Calculated properties

Formula, Symmetry, Case, measured, Method, Remark, Result
Ge2SiC, No. 115, -1% [001] uniaxial strain, -, GGA-PBEsol, -, density of electronic states g(E) within roughly 0.2 eV on either side of the Fermi level 0.065 states/eV per atom; modulus of rigidity (Hill average) 75.01 GPa; VRH Young's modulus 184.4 GPa; elastic constant C11 202.0 GPa; elastic constant C12 56.57 GPa; elastic constant C13 75.19 GPa
Al, Fm-3m, +0.5% uniaxial strain along [110], "unstrained Al (Fm-3m): plasma energy = 15.2 eV (from fit of measured dielectric function to free-electron model, optical), product of resistivity and mean free path = 7.6 10⁻¹⁶ Ω m² (single crystal, by Fuchs' model, residual resistivity against thickness)", GGA-PBEsol, -, "density of electronic states g(E) within roughly 0.2 eV on either side of the Fermi level 0.386 states/eV per atom; average vF 14.90 10⁵ m/s; unscreened plasma energy averaged over polarisation directions 12.44 eV; bulk resistivity × MFP, directional mean 5.009 10⁻¹⁶ Ω m²; energy difference ΔE with respect to the unstrained lattice 0.232 meV/atom; axial stress under uniaxial loading (tensile positive) 0.738 GPa"
rock-salt LaP, -, -, -, PBE+rVV10L, doubtful, density of electronic states g(E) within roughly 0.2 eV on either side of the Fermi level 0.096 states/eV per atom
RuIr, No. 166, lattice fixed to that of RuNi, -, GGA-PBE, -, density of electronic states g(E) within roughly 0.2 eV on either side of the Fermi level 0.780 states/eV per atom; average vF 7.965 10⁵ m/s
LaAuGe, No. 186, "uniaxial strain ∥ [0001]: +1.6%, transverse dimensions constant", -, GGA-PBEsol, doubtful, density of electronic states g(E) within roughly 0.2 eV on either side of the Fermi level 0.215 states/eV per atom
B2 PdCu, -, -, -, GGA-PBEsol, doubtful, density of electronic states g(E) within roughly 0.2 eV on either side of the Fermi level 0.716 states/eV per atom
VMoN2, Pmm2, -, -, r²SCAN, -, density of electronic states g(E) within roughly 0.2 eV on either side of the Fermi level 0.475 states/eV per atom; average vF 3.909 10⁵ m/s
YCu, No. 221, -, -, AM05, -, density of electronic states g(E) within roughly 0.2 eV on either side of the Fermi level 0.576 states/eV per atom; average vF 5.893 10⁵ m/s
fcc Ca, Fm-3m, -, -, r²SCAN, -, density of electronic states g(E) within roughly 0.2 eV on either side of the Fermi level 1.186 states/eV per atom; average vF 4.729 10⁵ m/s
Si3HfCN3, No. 99, -, -, r²SCAN, -, density of electronic states g(E) within roughly 0.2 eV on either side of the Fermi level 0.235 states/eV per atom
RuCu2Al, P-3m1, -, -, r²SCAN, -, density of electronic states g(E) within roughly 0.2 eV on either side of the Fermi level 0.783 states/eV per atom; modulus of rigidity (Hill average) 73.31 GPa; VRH Young's modulus 193.5 GPa; elastic constant C11 288.3 GPa; elastic constant C12 163.2 GPa; elastic constant C13 93.28 GPa
SrAl2, No. 227, lattice fixed to that of LaAl2, -, vdW-DF2, -, density of electronic states g(E) within roughly 0.2 eV on either side of the Fermi level 0.468 states/eV per atom
Au5Pd, No. 155, -, -, GGA-PBEsol, -, "density of electronic states g(E) within roughly 0.2 eV on either side of the Fermi level 0.315 states/eV per atom; unscreened plasma energy averaged over polarisation directions 7.590 eV; basal-plane Drude plasma energy ħω_p 7.847 eV; Drude ħω_p (c-axis component) 7.048 eV; bulk resistivity × MFP, directional mean 9.123 10⁻¹⁶ Ω m²; ab-plane ρ × λ 8.614 10⁻¹⁶ Ω m²"
PbGaGeH, No. 156, -, -, DFT-LDA, -, density of electronic states g(E) within roughly 0.2 eV on either side of the Fermi level 0.147 states/eV per atom
Ru2RhPt, No. 139, -, -, DFT-LDA, -, density of electronic states g(E) within roughly 0.2 eV on either side of the Fermi level 1.202 states/eV per atom; average vF 4.955 10⁵ m/s
YGa2, No. 191, external pressure of 2 GPa, -, vdW-DF-C09, -, density of electronic states g(E) within roughly 0.2 eV on either side of the Fermi level 0.465 states/eV per atom; average vF 5.847 10⁵ m/s